cadmium monosulfide (F-43m, #216), using the CdSe cell parameters | GGA-PBE | ν$_{H}$: 0.230 | longitudinal wave speed c$_{L}$ in a polycrystal: 3.580 km/s | S-wave velocity of the polycrystalline material: 2.120 km/s | θ$_{D}$ from elastic constants: 225.5 K [lab value: unstrained CdS (P63mc): Poisson's ratio 0.38, transverse speed of sound 1.76 km/s, Debye temperature 210 K (300 K); unstrained CdS (wurtzite, P63mc): longitudinal speed of sound 4.24 km/s]
CoPd (R-3m, #166) | PET-OMat-S (machine-learned potential) | volume per atom: 13.4 Å³ per atom
Cu$_{5}$Pt (P4/mmm, #123) | RPBE | E$_{f}$: -0.05 eV/atom
germanium carbide (P6$_{3}$/mmc, #194), P = 1 GPa | rSCAN | theoretical direct band gap: 0.688 eV
Al$_{2}$B$_{6}$Ni$_{21}$ (Fm-3m, #225) | GGA-PBE | net spin moment: 0.00 μ_B/atom
indium aluminum gallium antimonide (In4AlGaSb6) (No. 156) | GGA-PBE | lattice parameter along the a axis: 4.604 Å | lattice constant c: 44.95 Å | crystal density: 5.177 g/cm3 | mean nearest-neighbour distance: 2.783 Å | shortest Ga–neighbor distance in the first coordination shell: 2.702 Å | first-shell Ga bond distance (max.): 2.771 Å
HfZrO4 (Cmmm) | GGA-PBE | theoretical E$_{g}$: 3.65 eV
CrMn$_{3}$O$_{8}$ (C2/m, #12), +1.6% [001] uniaxial strain | GGA-PBE | first-shell Cr bond distance (max.): 1.907 Å | average transverse strain: -0.686 %
Ta$_{3}$W$_{2}$ (Fmmm, #69), -3% [100] uniaxial strain, lateral dimensions fixed | PET-OMAD-S (machine-learned potential) | strain energy: 15.39 meV atom⁻¹ | uniaxial tensile stress (negative in compression): -10.19 GPa
MoSe$_{4}$W (P-6m2, #187), +2.4% equibiaxial strain in (0001), other strain components zero | GFN1-xTB (tight binding) (remark: without LO-TO splitting) | maximum zone-center phonon frequency (no LO-TO splitting): 294 cm^-1
ZnCr2O4 (I41/amd), +1.5% biaxial strain in the (001) plane | GGA-PBEsol | relative change in the (001) interplanar spacing: -1.960 %
VHf2Se6 (P-3m1) | rev-vdW-DF2 | net spin moment: 0.12 μ_B/atom
naquite (iron monosilicide), -3% [001] uniaxial strain | SevenNet-0 (machine-learned potential) (remark: without LO-TO splitting) | maximum zone-center phonon frequency (no LO-TO splitting): 414 cm^-1 [lab value: unstrained FeSi (cubic, P213): highest zone-centre phonon 466 cm⁻¹ (single crystal, 20 K, infrared reflectivity with Kramers-Kronig analysis)]
Ge$_{3}$Si (R3m, #160), (11-20) biaxial strain, ε = +2.4% | GFN1-xTB (tight binding) | strain energy: 11.34 meV atom⁻¹ | mean in-plane stress σ$_{∥}$ (positive = tensile): 3.092 GPa
CaO$_{9}$Sr$_{2}$Zr$_{3}$ (P4/mmm, #123), P = 4.5 GPa | DFT-LDA | effective mass of electrons: 0.47 m_0
AuBiBrSb (P3m1, #156), P = 2 GPa | RPBE | DOS within ~0.4 eV of E$_{F}$: 0.491 states/eV per atom